1. open-framework Si (Si24), at a pressure of 4 GPa: DFT-PBE electron effective mass 0.28 electron masses; vs measured: Si (phase not stated) at ambient pressure: electron mass = 0.19 m_e (light electrons (smaller of two masses))
2. LaAlO3 in R3m: SevenNet-0+D3(BJ) (machine-learned potential) formation energy -2.50 eV per atom; vs measured: LaAlO3 (R-3c): formation enthalpy = -3.7185 eV/atom (298 K)
3. InAlSe₃ in Cm, #8: PBE+D3(BJ) lowest optical phonon at the zone centre (negative if imaginary) 34.83 cm⁻¹
4. La₂NiSiO₆ in P4/mmm, #123, at a pressure of 3 GPa: DFT-PBEsol (remark: not the ground state) volume 10.6 Å³ per atom
5. Cs6CoZnCl10 in I-42m, -1.6% uniaxial strain along [110]: DFT-PBEsol largest spin moment on one atom 2.380 μB, energy relative to the unstrained cell 0.592 meV/atom, uniaxial stress, positive in tension -0.296 GPa
6. cubic perovskite SrCoO3 in Pm-3m: optB88-vdW density of states within about 0.2 eV of the Fermi level 0.705 states/eV per atom, spin polarisation near the Fermi level -75.82 %, largest spin moment on one atom 1.856 μB; vs measured: ordered moment = 2.1 μB (cubic perovskite, polycrystal, for Co, electrochemical synthesis)
7. In₂GaAlSe₆ in R3, #146, uniaxial strain ∥ [0001]: +2%: DFT-PBE mean transverse strain -0.453 %
8. InLiO in C2/m, #12: DFT-PBEsol lattice constant a 6.352 Å, lattice constant b 7.529 Å, lattice constant c 8.439 Å, density 4.676 g/cm³, mean distance to the nearest neighbour 1.978 Å, β of the conventional cell 104.2 °
9. Cd2SeTe in P-4m2: PET-OMat-S (machine-learned potential) energy relative to the R3m structure -4.42 meV/atom
10. PtNiGe2 in Pmc21, -2.4% uniaxial strain along [010]: DFT-r2SCAN density of states within about 0.2 eV of the Fermi level 0.242 states/eV per atom
11. MnZnO₂ in Pmc2₁, #26, (001)-plane biaxial strain: -3%: SCAN (remark: doubtful) density of states within about 0.2 eV of the Fermi level 0.019 states/eV per atom
12. CaCu5-type ThIr₅: DFT-r2SCAN (remark: doubtful: it includes the strain energy of another functional's geometry) formation energy -0.45 eV per atom
13. WZ AlAs, uniaxial strain ∥ [11̄00]: -0.75%: GW (G₀W₀@PBEsol) computed smallest direct gap 2.608 eV; vs measured: unstrained AlAs (zinc blende, F-43m): smallest direct gap = 2.9 eV (photoresponse of surface barrier contact)
14. NbTaV₂O₈ in Pm, #6, +1.5% biaxial strain in (001), no Poisson relaxation: DFT-PBE mean distance to the nearest neighbour 1.937 Å, shortest distance from Ta to its first shell of neighbours 1.894 Å, longest distance from Ta to its first shell of neighbours 2.188 Å
15. MgAg in Pm3̄m, #221, fixed YAg cell: DFT (LDA) computed band gap 0.00 eV
16. TiWO₅ in Amm2, #38, -4.5% biaxial strain in (100), no Poisson relaxation: vdW-DF density of states within about 0.2 eV of the Fermi level 0.105 states/eV per atom
17. ordered AlP₀.₄As₀.₆ in R3m, #160: DFT-PBEsol volume 21.9 Å³ per atom
18. Pb₂ZnTe₃ in I4̄m2, #119: rev-vdW-DF2 computed smallest direct gap 0.747 eV
19. B₄N₃P in P6̄m2, #187: PET-MAD-S 1.6+D3(BJ) (machine-learned potential) formation energy -0.33 eV per atom
20. Na₅VF₉ in Pmc2₁, #26: PBE+U lattice constant a 7.005 Å, lattice constant b 10.22 Å, lattice constant c 5.778 Å
21. ordered Si₀.₅Ge₀.₅O₂ in Cmmm, #65: vdW-DF-cx volume 8.8 Å³ per atom
22. ordered InSe₀.₂₅S₀.₇₅ in P3̄m1, #164, P3̄m1 ordering, 0% unlike pairs: revPBE+D3(BJ) (remark: doubtful: it includes the strain energy of another functional's geometry) energy relative to the P3m1 order -0.411 meV/atom
23. BaSrZr2O6 in Amm2: DFT-PBE (remark: doubtful) hole mass (harmonic mean over directions) 1.301 m_e
24. ZrO₂ in P4₂/nmc, #137, (001)-plane biaxial strain: -1%: GW (G₀W₀@PBE) computed smallest direct gap 5.757 eV; vs measured: ZrO2 (tetragonal, P42/nmc): smallest direct gap = 5.87 eV (film, nanostructure, 5 nm layers in Al2O3 nanolaminate, Al2O3 absorption subtracted, optical transmission and reflection)
25. Ag₃Zn₃Sn₂ in Pmm2, #25: PET-OMat-S (machine-learned potential) lowest optical phonon at the zone centre (negative if imaginary) 25.20 cm⁻¹
26. InGaZnO₄ in R3m, #160, (0001)-plane biaxial strain: +2.4%: PET-MAD-S 1.6 (machine-learned potential) volume 11.9 Å³ per atom
27. Bi₂WO₆ in Aea2, #41: DFT-r2SCAN (remark: doubtful) electron effective mass 1.42 electron masses
28. In₂NP in R3m, #160: SevenNet-0 (machine-learned potential) volume 20.8 Å³ per atom
29. Al2SeS in R3m: PET-OMAD-S+D3(BJ) (machine-learned potential) formation energy -0.74 eV per atom
30. ZrPtS₄ in P2/m, #10, (100)-plane biaxial strain: -1%: rev-vdW-DF2 computed smallest direct gap 0.787 eV
31. ordered Ba₀.₅Ca₀.₅Si₂ in P2/m, #10, fixed BaSrSi₄ cell: DFT (LDA) density of states within about 0.2 eV of the Fermi level 0.231 states/eV per atom
32. orthorhombic MgSiN2 in Pna21: DFT-PBE computed smallest direct gap 4.562 eV; vs measured: MgSiN2 (Pna21): smallest direct gap = 6.35 eV (film, optical transmittance)